NaYbS2 (R-3m), -1% uniaxial strain along [0001] | r2SCAN (remark: 4f levels left out) | calculated band-gap energy: 2.77 eV [measured: unstrained NaYbS2 (R-3m): optical gap = 2.7 eV (roughly, at an unstated temperature, by optical absorption)]
gallium scandium oxide (GaSc₃O₆) (No. 146) | r2SCAN | mean atomic volume: 11.1 A^3/atom
NaCrSe2 (R-3m), +4.5% shear strain between [0001] and [1-100] | PW91 | magnetization M: 0.75 μB per atom [measured: unstrained NaCrSe2 (R-3m): saturation moment per atom = 0.75 μB (single crystal, in a saturating field, 2 K, SQUID magnetometry)]
A-type lutetium sesquioxide (No. 164) | PBEsol | theoretical density: 10.51 g/cm^3 | mean nearest-neighbour distance: 2.215 angstrom | a: 3.563 angstrom | c: 5.718 angstrom | average distance from the Lu site to its 7 nearest neighbors: 2.315 angstrom [measured: Lu2O3 (Ia-3): density = 9.41 g/cm³]